First-principles data

Experiment gives CuGaS2 (I-42d) a volume of 18.72 Å³/atom (diffraction). When chalcopyrite copper gallium sulfide is calculated with HSE06+D3, the mean atomic volume is 18.2 Å^3/atom.